[r2SCAN] WC (space group R3m), -3.6% biaxial strain in the (0001) plane: DOS near E_F (about ±0.2 eV) = 0.345 states/eV per atom, average Fermi velocity = 4.765 10⁵ m/s
[MACE-MPA-0 (machine-learned potential)] AsBaPPd₂ (space group P4/mmm), +1% biaxial strain in the (001) plane: strain energy = 1.032 meV per atom, mean biaxial stress (tension positive) = 0.741 GPa
[SevenNet-0 (machine-learned potential)] ordered AlP₀.₇₅As₀.₂₅ (space group R3̄m): elastic constant C44 = 64.73 GPa, Poisson's ratio (Voigt–Reuss–Hill average) = 0.283, polycrystalline longitudinal elastic wave velocity v_l = 7.470 km/s, transverse sound velocity v_t of the polycrystalline aggregate = 4.110 km/s, θ_D from the mean sound velocity = 533.6 K
[PET-MAD-S 1.6 (machine-learned potential)] In2Ga2PBi3 (space group Pmm2): VRH shear modulus G = 22.18 GPa, E_VRH = 56.63 GPa
[PBE] ordered Ga₀.₅Al₀.₅P (space group R3m): density ρ = 3.157 g/cm³, average distance from each atom to its closest neighbor = 2.382 Å, a = 3.893 Å, c-axis length = 19.07 Å, Ga-site bond length averaged over the 4 nearest neighbours = 2.387 Å
[PBE] Al₆Cu₃Mn₂Re (space group C2/m), +1.5% uniaxial strain along [001]: atomic volume = 14 Å³ per atom
[LDA+U] ordered Zr₀.₅Ti₀.₅O₂ (space group P2/c): computed E_gap = 3.0 eV; vs lab value: Zr0.5Ti0.5O2 (alloy, Pbcn): band gap 3.65 eV (diffuse reflectance at room temperature)
[mBJ] ordered PbHf₀.₅Ti₀.₅O₃ (space group Fm3̄m), -1.2% uniaxial strain along [110]: computed E_gap = 3.1 eV
[MACE-MPA-0 (machine-learned potential)] CsAu3S2 (space group P-3m1): VRH shear modulus G = 3.23 GPa, E_VRH = 8.78 GPa, elastic constant C11 = 15.59 GPa, elastic constant C12 = 9.12 GPa, elastic constant C13 = 7.80 GPa, elastic constant C33 = 13.87 GPa
[PBEsol] CrMnO₄ (space group Cmmm), at 15 GPa: a = 6.089 Å, length of lattice vector b = 6.090 Å, c-axis length = 2.812 Å, density ρ = 5.444 g/cm³, average distance from each atom to its closest neighbor = 1.843 Å, minimum first-shell coordination distance d_min of O = 1.840 Å
[MACE-MPA-0 (machine-learned potential)] CGa₄ (space group R3̄m): atomic volume = 19 Å³ per atom
[LDA] B₂O₆ScY (space group R3̄), +3% biaxial strain in the (0001) plane: computed direct band gap = 4.373 eV
[PBE+U] Au₆Gd₂Zn₃ (space group R3̄c): E_form = -0.5 eV atom⁻¹
[LDA] TiV (space group P-6m2): DOS near E_F (about ±0.2 eV) = 1.845 states/eV per atom, average Fermi velocity = 2.363 10⁵ m/s
[r2SCAN] hcp Ag (space group P6₃/mmc), started as hcp: density ρ = 10.34 g/cm³, average distance from each atom to its closest neighbor = 2.888 Å, a = 2.888 Å, c-axis length = 4.797 Å, minimum Ag–neighbor distance d_min = 2.888 Å; vs lab value: a = 2.93, c = 4.79 Å (diffraction); Ag (Fm-3m): density 10.5 g/cm³ (bulk)
[PBE+D3(BJ)] ZrTe2 (space group P-3m1): a = 3.876 Å, c-axis length = 6.541 Å, density ρ = 6.762 g/cm³, average distance from each atom to its closest neighbor = 2.887 Å; vs lab value: a = 3.94 Å (CdI2 type), density 6.38 g/cm³